Calculated properties

According to r²SCAN, a (100)-oriented Ni₇GaAs₂ surface in I4/mmm, No. 139 (5.4 Å film) has a calculated band gap of 0.00 eV.
At the r²SCAN+SOC level, a (101)-oriented CuInSn surface in P4₂/mmc, No. 131 (7.3 Å film) (remark: doubtful: it includes the strain energy of another functional's geometry) shows a surface energy of 0.64 J/m2.
At the DD-r²SCANH level, a molybdenum atom occupying a tin lattice site in rutile tin dioxide in P4₂/mnm, No. 136 (1 in 8) (remark: doubtful) shows a calculated widest gap near the Fermi level of 1.988 eV. Measurements on undoped SnO2 (rutile, P42/mnm) find a band gap of 3.5 eV.
At the HSE06 level, a (10-10) film of ScZr2Zn6 (about 13 Å thick ({11-20} on the underlying hexagonal axes), with Li for the outermost Zn) shows a work function of 4.16 eV.
According to r²SCAN, neutral interstitial aluminum in RaAlO₆I in P312, No. 149 (27-atom cell) (remark: doubtful: the cell's symmetry or starting geometry may have kept it from a lower structure) has a largest shift of a host atom of 0.483 Å.
According to MS-PBEl, In₂Ag₁₂AlGa in I4/mmm, No. 139 has a volume of 17.4 Å³/atom.
At the BEEF-vdW level, Hf₃VZn₈ in Cm, No. 8 shows a density of states within about 0.4 eV of the Fermi level of 0.660 states/eV per atom, a spin polarisation near the Fermi level of -18.26 % and a largest spin moment on one atom of 2.032 μB.
At the HISS level, Zr substituting for Ca (10-fold site) in Ca3SiO in Imma (1 in 18) (remark: doubtful: the moment doesn't fit the electron count, so bands are partly filled on this k-mesh) shows a calculated widest gap near the Fermi level of 0.399 eV, a calculated gap between filled and empty levels of 0.000 eV, a net spin moment of the cell of 1.25 μB and a largest spin moment on one atom of 0.532 μB. In experiments on undoped Ca3SiO (Imma), the band gap is 0.87 eV (powder, diffuse reflectance).
At the LDA level, the (100) surface of Hf2WGa2 in P4/mbm (6.9 Å film) shows a calculated band gap of 0.00 eV.
According to r²SCAN, a (001)-oriented Ba₂IrO₄ surface in I4/mmm, No. 139 (6.6 Å film) has a density of states within about 0.2 eV of the Fermi level of 0.523 states/eV per atom.
According to r²SCAN+rVV10, Ge₃Se₂S in Amm2, No. 38 has a mean distance from Se to its 3 nearest neighbours of 2.589 Å.
According to r²SCAN+rVV10, the (110) surface of MnAl (manganese aluminum) in Pm3̄m, No. 221 (18.5 Å film) has a surface energy of 1.69 J/m2.
According to r²SCAN, Cu substituting for Rh in BaRhB in P4/nmm (1 in 8) has a lattice constant a of 3.855 Å, a lattice constant c of 9.900 Å, a mean distance from the doped site to its 4 nearest neighbours of 2.179 Å and a change in volume per atom of -2.261 %.
According to GGA-PBEsol, Cs₂CaSe₂ in Ibam, No. 72 has a mean electron effective mass of 0.30 m_e.
At the r²SCAN+rVV10 level, a (112̄0)-oriented SrNiAl₂ surface in R3m, No. 160 (6.3 Å film) shows a density of states within about 0.2 eV of the Fermi level of 0.740 states/eV per atom.
At the HSE06 level, Sn3Ge3S4Te2 in Cm shows a calculated band gap of 0.29 eV.
According to HISS, Pt₂NiCuAl₆ in P3m1, No. 156 has a density of states within about 0.2 eV of the Fermi level of 0.158 states/eV per atom.
At the vdW-DF3-opt2 level, a film, in (110) orientation, of Y₂ZnIn (about 8 Å thick) shows a calculated band gap of 0.00 eV.
At the HSE03 level, a film, in (110) orientation, of MnBiO₄ (about 8 Å thick (on the ordered crystal's own axes), with S for the outermost O) shows a largest spin moment on one atom of 2.396 μB.
At the HSE06 level, a neutral gallium-on-indium antisite in CdInGaSe₂Te₂ in C2, No. 5 (35-atom cell) shows a mean outward shift of the defect site's first shell of neighbours of -0.158 Å and a largest shift of a host atom of 0.167 Å.
At the HSEsol level, the (100) surface of MgZn4S4Se in Imm2 (3.9 Å film) shows a calculated band gap of 3.67 eV.
At the r²SCAN+SOC level, the (10-10) surface of ZrTiSn in P-62m (19.3 Å film) shows a work function of 3.78 eV.
At the GGA-PBEsol level, a silver atom occupying a magnesium lattice site in MgV₂O₄ in Imma, No. 74 (1 in 4) shows a density of states within about 0.4 eV of the Fermi level of 0.463 states/eV per atom, a spin polarisation near the Fermi level of 83.13 %, a net spin moment of the cell of 15 μB and a largest spin moment on one atom of 1.746 μB.
According to GGA-PBEsol, Ta₄Ga₂C in Pbam, No. 55 has a density of states within about 0.4 eV of the Fermi level of 0.500 states/eV per atom, a shear modulus (Hill average) of 115.9 GPa, a Young's modulus (Hill average) of 291.5 GPa, a Poisson's ratio (Hill average) of 0.258, a longitudinal speed of sound in a polycrystal of 5.148 km/s and a transverse speed of sound in a polycrystal of 2.940 km/s.